{"compound": "TaV3Cu4", "space_group": "Pmm2", "method": "PET-OMat-S (machine-learned potential)", "remark": "without LO-TO splitting", "top optical phonon [cm-1]": 278}
{"compound": "AgSn4", "space_group": "Ccce", "method": "r2SCAN", "volume [Å³/atom]": 25.8}
{"compound": "ordered Hf0.5Ti0.5Zr2In2", "space_group": "P4/m", "method": "HSE06", "net moment [μB/atom]": 0.42}
{"compound": "Pb4Se2SnTe3", "space_group": "Imm2", "system": "+3% biaxial strain in the (010) plane", "method": "GFN1-xTB (tight binding)", "energy relative to the unstrained cell [meV/atom]": 35.77, "mean in-plane stress, positive in tension [GPa]": 5.502}
{"compound": "Ba4CuPdZn2", "space_group": "P-6m2", "method": "BEEF-vdW", "volume [Å³/atom]": 39.0}
{"compound": "1T-niobium(IV) sulfide", "method": "r²SCAN+D3(BJ)", "bulk modulus [GPa]": 48, "lab value": "NbS2 (3-layer polytype, R3m): bulk modulus = 57 GPa (powder X-ray diffraction in a diamond anvil cell to 14 GPa)"}
{"compound": "MnAl2TiO6", "space_group": "R3", "system": "-1% biaxial strain in the (0001) plane", "method": "r²SCAN+rVV10", "remark": "not the ground state", "net moment [μB/atom]": 0.50}
{"compound": "ordered Hf0.5Ti0.5Ag5", "space_group": "I4/mmm", "system": "-0.5% uniaxial strain along [001]", "method": "r2SCAN", "density of states within about 0.4 eV of the Fermi level [states/eV per atom]": 0.550, "energy relative to the unstrained cell [meV/atom]": 0.031, "uniaxial stress, positive in tension [GPa]": -0.274}
{"compound": "cubic TiS2", "space_group": "Fd-3m", "system": "+1% biaxial strain in the (110) plane", "method": "PET-OMAD-S+D3(BJ) (machine-learned potential)", "volume [Å³/atom]": 17.6, "lab value": "unstrained TiS2 (C2/m): volume = 39.12 Å³/atom (diffraction)"}
{"compound": "ordered CsPbI0.75Cl2.25", "space_group": "Pm", "method": "PBEsol", "remark": "doubtful: the result may have an error that comes from the set-up or the analysis", "mean electron mass [m_e]": 0.79}
{"compound": "strontium metaniobate (SrNb2O6)", "space_group": "P-31m", "method": "HSE06+BSE", "binding energy of the lowest direct exciton [eV]": 1.198, "energy of the lowest bright exciton [eV]": 4.276, "onset of strong absorption (10 per μm) [eV]": 4.204, "reflectance at 589 nm [%]": 13.40, "refractive index at 589 nm": 2.155}
{"compound": "Ca2UAs2O10", "space_group": "C2/m", "method": "ωB97X", "calculated smallest direct gap [eV]": 9.655}